## Li2Mg(CO3)2 (C2/m)
r²SCAN+rVV10 results
V/N: 9.8 Å^3/atom

## alpha-aluminum oxide
GGA-PBE results
calculated minimum direct band gap: 5.85 eV
experimental value: band gap 8.8 eV (α, 300 K)

## Li3Tl (Fm-3m)
r2SCAN meta-GGA results
E_form: -0.26 eV atom⁻¹

## RbPd2Bi (R-3m)
r2SCAN meta-GGA results
D_calc: 7.13 g/cm3
cohesive energy Ec: 3.08 eV atom⁻¹
density of states at the Fermi level: 0.67 per eV per atom

## SrTiF6 (R-3m)
r2SCAN meta-GGA results
calculated Eg: 4.91 eV

## cubic double perovskite barium magnesium tungstate
evGW0 from PBE results
minimum vertical QP gap in eigenvalue-only self-consistent GW with fixed W (evGW0): 4.99 eV

## Ti4Ni3Al5 (Amm2)
GGA-PBE results
V/N: 14.5 Å^3/atom

## tungsten ditelluride (P63mc)
r²SCAN+D4 results
magnetic moment: 0.00 μB/atom

## layered LiCrO2 (R-3m)
r²SCAN+U results
largest local moment: 2.41 μ_B
magnetisation μ0M: 0.00 T
lowest energy among non-FM spin configurations, referenced to FM: -45 meV per magnetic atom
experimental value: ordered moment 2.68 μB (for Cr, give or take 0.13)

## LiBe2AlO4 (I-4)
HSE06 hybrid DFT results
calculated minimum direct band gap: 7.77 eV

## CrVO3 (P1)
r²SCAN+rVV10 results
E_form: -2.58 eV atom⁻¹

## PbMgBr4 (C2/m)
HSE06 hybrid DFT results
calculated minimum direct band gap: 4.17 eV